Calculated properties

Compound  Symmetry  Case  expt.  Theory  Average volume per atom [Å3/atom]
Mg2Sc6O  Fm-3m  -3% biaxial strain in the (110) plane  -  DFT (PBEsol)  19
Mg4Pd3In  #123  -2.4% uniaxial strain parallel to [001]  -  PET-MAD-S 1.6 (machine-learned potential)  17
Pb3P4  #215  -  -  OFR2  27
C6H2F4  #14  -  volume 11.81 Å³/atom (173 K, diffraction)  r2SCAN+D3(BJ)  11
cubic perovskite BaMoO3  -  -  -  DFT (r2SCAN)  13
MgCd2Hg2Se5  #20  -  -  DFT (r2SCAN)  29
Li2ScAlO4  #166  -  -  DFT (r2SCAN)  11
NaCl-type SnSe  -  starting from the Pmmn structure  volume 27.27 Å³/atom (diffraction)  DFT-LDA  26
Ta11Mo  #65  -  -  MACE-MPA-0 (machine-learned potential)  18
Ca3In2O6  #139  pressure: 3 GPa  -  r2SCAN+D4  14
BaSb  C2/m  -  -  SCAN+rVV10  40
BaSrPdAg3Ga4  #24  +4.5% uniaxial strain parallel to [001]  -  hybrid DFT (HSE06)  23
TaWSSe3  P-3m1  at 8 GPa  -  SCAN+rVV10  18
Ti4NbW3Cu4  P-1  -  -  HSE12s  15
CuGePSe  #160  (10-10) in-plane biaxial strain of -0.75%  -  SevenNet-l3i5 (machine-learned potential)  21
Cd2PbSiP4  I-42m  -  -  PET-OMat-S (machine-learned potential)  25
YGa3N4  Pmm2  -  -  PET-OMat-S (machine-learned potential)  13
HfZr2S3Te3  #8  pressure: 3 GPa  -  rev-vdW-DF2  24
AgSbS2  #62  -  AgSbS2 (C2/c): volume 23.17 Å³/atom (diffraction)  PET-OMat-S+D3(BJ) (machine-learned potential)  23
NbMo3S2Se6  P-6m2  -  -  r2SCAN+D3(BJ)  20
Mg3Pb3Se2Te4  #156  -  -  hybrid DFT (HSE06)  36
C18H4Cl4As4S4  P-1  at 2 GPa  -  r2SCAN+D3(BJ)-ATM  14
ScAg3As2O8  #12  -  -  hybrid DFT (HSE06)  14
CrSn2  #180  (0001) in-plane biaxial strain of -1.5%  unstrained CrSn2 (Fddd): volume 19.68 Å³/atom (diffraction)  SevenNet-0 (machine-learned potential)  22